According to DFT (LDA), Ge3S2Se in P2/m has an E_f of -0.3 eV per atom.
At the HSE06@PBE level, Ag3Br2I in P-6m2 shows a computed smallest valence-to-conduction band gap at the same k-point of 1.389 eV.
According to DFT (PBE), rock-salt zirconium mononitride has a density of states N(E) averaged over approximately E_F ± 0.2 eV of 0.328 states/eV per atom, a mean magnitude of the group velocity on the Fermi surface of 10.31 10⁵ m/s, an isotropic shear modulus μ (Hill approximation) of 147.8 GPa, a VRH Young's modulus of 367.8 GPa, a C11 of 513.0 GPa and a C12 of 102.9 GPa. As measured, it has a shear modulus of 159 GPa (NaCl type), a Young's modulus of 510 GPa (fcc), a C11 of 471 GPa (rock salt) and a C12 of 88 GPa (295 K, neutron scattering).
According to hybrid DFT (HSE06), a sheet of Sn3S5Se has a computed smallest valence-to-conduction band gap at the same k-point of 1.931 eV.
According to DFT (r2SCAN), LiCu3O2 in Pn-3m has a ρ of 6.046 g/cm^3, a nearest-neighbor distance averaged over all atoms of 2.171 Å, a lattice constant a of 5.015 Å and a mean bond length between the Cu site and its 4 nearest neighbours of 2.171 Å.
At the SevenNet-l3i5 (machine-learned potential) level, VZn2Ge in P4/mmm (remark: doubtful: it relaxed to a cell whose proportions differ from the given one's by over 8%) shows a V/N of 15 Å³/atom.
At the DFT (LDA) level, LaScO3 (lanthanum scandate) in P3m1 shows a CBM effective mass of 1.02 mₑ.
At the r2SCAN+rVV10 level, CdMgSSe in P3m1 shows a V/N of 25 Å³/atom.
According to DFT (PBE), PbCdS2 in P3m1 has an E_f of -0.5 eV per atom.
According to PET-OMat-S (machine-learned potential), akimotoite (MgSiO3) in R-3 (-3% biaxial strain in the (0001) plane) has a V/N of 9 Å³/atom. As measured, unstrained MgSiO3 (R-3) has a volume of 8.75 Å³/atom (diffraction).
At the DFT (r2SCAN) level, FeGa2Te4 in P-42m (+1% biaxial strain in the (001) plane) (remark: not the ground state) shows a net magnetization of 0.6 μ_B/atom.
According to PET-OMat-S (machine-learned potential), PbTiO2S in P4/mmm (at 7.5 GPa) (remark: without LO-TO splitting) has a top zone-centre optical mode of 410 cm-1.
At the r2SCAN+D3(BJ) level, InGaTe2 in Pm (constrained to the InGaSe2 lattice) (remark: doubtful: so small a gap may close between the k-points) shows a computed band gap of 0.1 eV.
According to DFT (PBE), Li2CdSnS4 in Pmn2_1 (+3% (010) biaxial strain, out-of-plane dimension fixed) has a hole effective mass (harmonic mean over directions) of 0.782 mₑ, an E_strained − E_unstrained of 10.63 meV per atom and an average of the two in-plane principal stresses (tension taken as positive) of 2.428 GPa.
According to DFT (LDA), ScAlO3 in R32 has a computed smallest valence-to-conduction band gap at the same k-point of 4.326 eV.
At the vdW-DF-cx level, ZrTiN2 in C2/m (uniaxial strain ∥ [001]: -4.5%, transverse dimensions constant) shows a density of states N(E) averaged over approximately E_F ± 0.4 eV of 0.367 states/eV per atom.